{"compound": "rhombohedral CrCl3", "space_group": "R-3", "experimental value": "saturation moment per atom 0.75 μB (rhombohedral low-temperature phase, in a saturating field, 2 K, magnetization)", "method": "MS2", "total magnetic moment per atom [μB/atom]": 0.75}
{"compound": "CrFe₃Nb₂", "space_group": "P6₃/mmc, No. 194", "system": "+2.4% strain applied along the [0001] axis", "method": "DFT (LDA)", "total magnetic moment per atom [μB/atom]": 0.24}
{"compound": "Cu₃V", "space_group": "Pm3̄m, No. 221", "method": "hybrid DFT (HSE06)", "total magnetic moment per atom [μB/atom]": 0.98}
{"compound": "Na2ScCrSe4", "space_group": "P2/m", "system": "spins parallel", "method": "AM05", "total magnetic moment per atom [μB/atom]": 0.38}
{"compound": "GdSn₃", "space_group": "P4/mmm, No. 123", "system": "-1.5% strain applied along the [110] axis", "method": "MS0", "total magnetic moment per atom [μB/atom]": 0.00}
{"compound": "Heusler MnNi₂Sb", "system": "+2% strain applied along the [001] axis", "experimental value": "unstrained MnNi2Sb (Fm-3m): saturation moment per atom 0.8175 μB (low-temperature magnetization)", "method": "DFT-PBEsol", "total magnetic moment per atom [μB/atom]": 0.97}
{"compound": "Hf₃Ir₂Mn₃Ru₄", "space_group": "P4/mmm, No. 123", "method": "DFT-PBEsol", "total magnetic moment per atom [μB/atom]": 0.95}
{"compound": "CrO₆PbSnSr", "space_group": "F4̄3m, No. 216", "method": "HSEsol", "total magnetic moment per atom [μB/atom]": 0.20}
{"compound": "double perovskite Ba₂LuO₆Ru", "system": "starting from the P1̄ structure", "method": "rSCAN", "remark": "not the ground state", "total magnetic moment per atom [μB/atom]": 0.30}
{"compound": "Co3Al2", "space_group": "P4/mmm", "system": "+1.5% biaxial strain in the (001) plane, other dimensions held", "method": "OFR2", "total magnetic moment per atom [μB/atom]": 0.46}
{"compound": "Fe4ZnGa3", "space_group": "R-3m", "system": "-0.8% uniaxial strain along [1-100]", "method": "hybrid DFT (HSE06)", "total magnetic moment per atom [μB/atom]": 1.25}
{"compound": "RhNi7", "space_group": "Fm-3m", "system": "-0.8% biaxial strain in the (001) plane", "method": "DFT (r2SCAN)", "total magnetic moment per atom [μB/atom]": 0.76}
{"compound": "Mn2CoPt", "space_group": "Cmmm", "system": "on the lattice of Mn2CoNi", "method": "DFT-PBEsol", "remark": "doubtful", "total magnetic moment per atom [μB/atom]": 0.16}
{"compound": "Mn2Ga2AlIn", "space_group": "Pmm2", "system": "Pmm2 order with 100% unlike pairs", "method": "hybrid DFT (HSE06)", "total magnetic moment per atom [μB/atom]": 0.98}
{"compound": "CrGaSe₃", "space_group": "P2₁/m, No. 11", "system": "ferromagnetically ordered", "method": "hybrid DFT (HSE06)", "total magnetic moment per atom [μB/atom]": 0.60}
{"compound": "MnFePtNi", "space_group": "Pmmm", "system": "at 1.5 GPa", "method": "BLYP", "total magnetic moment per atom [μB/atom]": 0.00}
{"compound": "VHf2Pt2S10", "space_group": "P-3m1", "method": "r2SCAN+rVV10", "total magnetic moment per atom [μB/atom]": 0.07}
{"compound": "CrMoPt₆", "space_group": "P4/mmm, No. 123", "system": "biaxially strained by +3% in the (100) plane, cell otherwise fixed", "method": "DFT (r2SCAN)", "total magnetic moment per atom [μB/atom]": 0.58}
{"compound": "Co", "space_group": "Im-3m", "experimental value": "saturation moment per atom 1.41 μB (bcc)", "method": "r2SCAN-L", "total magnetic moment per atom [μB/atom]": 1.79}
{"compound": "Co₇Cr", "space_group": "P4/mmm, No. 123", "system": "+1.5% equibiaxial strain in (001)", "method": "DFT (r2SCAN)", "total magnetic moment per atom [μB/atom]": 1.88}
{"compound": "FeMnNi₃", "space_group": "Cmcm, No. 63", "system": "2.5 GPa", "method": "DFT (r2SCAN)", "total magnetic moment per atom [μB/atom]": 1.79}
{"compound": "CoF₆Tl", "space_group": "R3̄, No. 148", "method": "hybrid DFT (HSE06)", "total magnetic moment per atom [μB/atom]": 0.50}
{"compound": "GdIn₂Ni", "space_group": "Cmcm, No. 63", "method": "DFT-PBEsol", "total magnetic moment per atom [μB/atom]": 1.82}
{"compound": "FeIY", "space_group": "P3̄m1, No. 164", "method": "LDA+SOC", "total magnetic moment per atom [μB/atom]": 0.32}